Calculated properties

Within MACE-MPA-0 (machine-learned potential), K$_{2}$Mn$_{2}$PAs (P4mm) (remark: doubtful: it relaxed to a cell whose proportions differ from the given one's by over 8%) is found to have a formation energy of -0.40 eV per atom.

Within r2SCAN, PbCdSnTe4 (R3m) is found to have a calculated band gap of 0.00 eV.

Within PBE, InGaNSb (R3m) is found to have a volume of 22.4 Å³ per atom.

Within r2SCAN, GeGa$_{2}$Se$_{2}$Te$_{2}$ (I$\bar{4}$m2) is found to have a density of 5.989 g/cm³, a mean distance to the nearest neighbour of 2.695 Å, a lattice constant a of 5.551 Å, a lattice constant c of 11.25 Å and a mean distance from the Ga site to its 6 nearest neighbours of 2.747 Å.

Within PET-OMAD-S (machine-learned potential), YSc$_{6}$InN$_{8}$ (Cmmm) is found to have a volume of 11.7 Å³ per atom.

Experiment gives WSSe (P3m1) an optical gap of 1.84 eV (film, 1 layer, photoluminescence band centre). Within GW (G0W0 from LDA), 2H-WSSe (P6$_{3}$mc) (+2% biaxial strain in the (0001) plane, other dimensions held) is found to have a calculated band gap of 1.26 eV.

Measurements on unstrained ZnCr2S4 (Fd-3m) find a saturation moment per atom of 0.8571 μB (single crystal, in a saturating field, 1.5 K, pulsed-field magnetisation). Within PBE, zinc thiochromite (Fd$\bar{3}$m) (on the lattice of CdCr2S4) is found to have a net magnetic moment of 0.86 μB per atom.

ordered Ge$_{0.1}$Si$_{0.9}$ (Imm2) was studied in PBE0@PBE, where its calculated smallest direct gap equals 1.979 eV.

RePtS$_{2}$Te$_{2}$ (Imm2) (+2% biaxial strain in the (100) plane, other dimensions held) was studied in PBEsol, where its mean distance to the nearest neighbour equals 2.463 Å, its shortest distance from Re to its first shell of neighbours equals 2.320 Å and its longest distance from Re to its first shell of neighbours equals 2.787 Å.

MnFeCo$_{2}$Pt$_{2}$Ni$_{2}$ (P4/mmm) (+2.4% biaxial strain in the (001) plane) was studied in r2SCAN, where its density of states within about 0.4 eV of the Fermi level equals 0.687 states/eV per atom, its spin polarisation near the Fermi level equals -52.02 % and its largest spin moment on one atom equals 3.716 μB.

Within PBEsol, Mn$_{2}$ZrTiO$_{6}$ (R3) (+2.4% biaxial strain in the (0001) plane) (remark: not the ground state) is found to have a strain normal to the (0001) plane of -2.275 %.

Mg$_{5}$ZnO$_{6}$ (C2/m) (-1.2% biaxial strain in the (001) plane) was studied in PBEsol, where its lattice constant a equals 15.31 Å, its lattice constant b equals 2.951 Å, its lattice constant c equals 5.195 Å, its density equals 4.231 g/cm³, its mean distance to the nearest neighbour equals 2.082 Å and its shortest distance from Mg to its first shell of neighbours equals 2.073 Å.

HfSiGe$_{2}$ (P$\bar{4}$m2) was studied in r2SCAN (remark: without LO-TO splitting), where its highest zone-center phonon frequency equals 334 cm⁻¹.

Within PBE, NaAgO (I4/mmm) (remark: without LO-TO splitting) is found to have a highest zone-center phonon frequency of 482 cm⁻¹.

Within PBE, Te$_{2}$SO$_{9}$ (Cmmm) (at 4 GPa) is found to have a calculated band gap of 0.00 eV.

Within r2SCAN, Hf$_{2}$CN (Pm) (+3.6% shear strain between [001] and [100]) is found to have a density of states within about 0.4 eV of the Fermi level of 0.210 states/eV per atom, an energy relative to the unstrained cell of 9.752 meV/atom and a shear stress of 7.254 GPa.

ordered Ge$_{0.75}$Si$_{0.25}$ (R3m) was studied in PBE, where its volume equals 23.0 Å³ per atom.

When RbBSe3 (P21/c) is measured, the volume is 26.77 Å³/atom (diffraction). Within PBEsol, RbBSe$_{3}$ (P2$_{1}$/c) is found to have a volume of 26.3 Å³ per atom.

Within EAM (force field), Au3Mg (Pm-3m) is found to have a bulk modulus of 130 GPa.

CsSb$_{4}$F$_{13}$ (I$\bar{4}$) was studied in PBEsol (remark: doubtful), where its lattice constant a equals 9.546 Å.

ZrSnS$_{4}$ (P2/m) (-1% uniaxial strain along [001]) was studied in LDA, where its lowest optical phonon at the zone centre (negative if imaginary) equals 45.04 cm⁻¹.

Within PBEsol, ZrTaNbN3 (Amm2) (-0.75% uniaxial strain along [100]) is found to have a longest distance from Zr to its first shell of neighbours of 2.284 Å and a mean transverse strain of 0.173 %.

Within PBE+D3(BJ), TaW3S6Te2 (P3m1) (+0.75% uniaxial strain along [1-100]) (remark: doubtful) is found to have a density of states within about 0.4 eV of the Fermi level of 0.242 states/eV per atom.

In3PAs2 (Pmm2) (-1% biaxial strain in the (001) plane) was studied in PBEsol (remark: without LO-TO splitting), where its highest zone-center phonon frequency equals 318 cm⁻¹.

As measured, LaLuO3 (Pnma) has an optical gap of 5.6 eV (perovskite). LaLuO3 (Pnma) was studied in HSE03, where its calculated smallest direct gap equals 6.175 eV.

Within B3PW91, 1T-SnSSe is found to have a calculated smallest direct gap of 2.312 eV.

When AlAs (phase not stated) is measured, the density is 3760 kg/m³ (4 K). rock-salt aluminium arsenide was studied in r2SCAN, where its density equals 4.652 g/cm³, its mean distance to the nearest neighbour equals 2.630 Å, its lattice constant a equals 5.260 Å and its shortest distance from Al to another atom equals 2.630 Å.

Cr$_{2}$AlNbTe$_{6}$ (R3) was studied in LAK (remark: doubtful: it includes the strain energy of another functional's geometry), where its formation energy equals -0.23 eV per atom.

Within r2SCAN, LuIn$_{3}$ (Pm$\bar{3}$m) (remark: doubtful) is found to have a mean Fermi velocity of 7.539 10⁵ m/s.

Na$_{3}$NbO$_{8}$ (I$\bar{4}$2m) (+2% biaxial strain in the (001) plane, other dimensions held) was studied in PBE, where its mean distance to the nearest neighbour equals 1.781 Å, its shortest distance from Na to its first shell of neighbours equals 2.437 Å and its longest distance from Na to its first shell of neighbours equals 2.456 Å.

Within PBE+D3, bismuth disulfide (C2/m) (+1% biaxial strain in the (001) plane) is found to have an energy relative to the unstrained cell of 1.694 meV/atom and a mean in-plane stress, positive in tension of 1.102 GPa.

Within PBEsol, ZrNbO$_{4}$ (P$\bar{4}$m2) (+1.5% biaxial strain in the (001) plane) is found to have a calculated band gap of 0.00 eV.